First-principles data

V3Cu in Cmmm, #65; DFT-PBEsol; DOS within ~0.2 eV of E_F 0.916 states/eV per atom; ⟨v_F⟩ 3.249 10⁵ m/s; G_H 57.64 GPa; isotropic Young's modulus in the Voigt–Reuss–Hill (VRH) scheme 156.9 GPa; Poisson's ratio from the Hill-averaged bulk and shear moduli 0.361; longitudinal acoustic velocity (polycrystalline average) 6.078 km/s
In2Ga2AsP2Sb in P2, #3; DFT-r2SCAN; computed bandgap 0.29 eV
rutile RuO2, +1% uniaxial strain along [100]; r²SCAN+SOC; average volume per atom 10.4 Å3/atom; vs experimental value: unstrained RuO2 (P42/mnm): volume = 10.46 Å³/atom (diffraction)
CdSnN2 in I-42d, #122; LAK; average volume per atom 16.3 Å3/atom
Li2GeSe3 in Imm2, #44; DFT-PBEsol; lowest q = 0 optical phonon frequency ν_opt (minus sign if imaginary) 38.84 cm-1
GaAs, +3% uniaxial strain along [001]; Tersoff (force field); E(ε) − E(0) 6.185 meV per atom; uniaxial normal stress (compression negative) 2.976 GPa
Fe4Co2Al3Si3 in Imm2; DFT (LDA); DOS within ~0.4 eV of E_F 0.363 states/eV per atom
Ba2Rh2Zn in R-3m, #166; DFT-r2SCAN; average volume per atom 33.1 Å3/atom
Hg5SSe2Te2 in R3m; DFT-PBEsol (remark: without LO-TO splitting); maximum zone-center phonon frequency (no LO-TO splitting) 244 cm-1
VWSe2Te2 in P3m1; rVV10; K_0 42 GPa
CaTeF6 in C2/m, #12; PBEsol+D3(BJ) (remark: doubtful: it includes the strain energy of another functional's geometry); formation enthalpy -2.78 eV per atom
MgScPtRh in F-43m, #216; PET-MAD-S 1.6 (machine-learned potential) (remark: without LO-TO splitting); maximum zone-center phonon frequency (no LO-TO splitting) 296 cm-1
NaAuGeSe2 in P2/c, #13; AM05 (remark: doubtful: it includes the strain energy of another functional's geometry); formation enthalpy -0.37 eV per atom
CaZnOS in P63mc; DFT-PBEsol; average volume per atom 17.0 Å3/atom
Ga5Al2P4As3 in R3m, #160; DD-r²SCANH+SOC; computed direct band gap 2.092 eV
PTe in I4/mmm, #139; DFT-PBEsol; crystallographic density D_x 5.369 g/cc; mean nearest-neighbor separation 2.550 angstrom; lattice parameter along the a axis 5.659 angstrom; lattice parameter c 6.125 angstrom; average distance from the P site to its first coordination shell 2.240 angstrom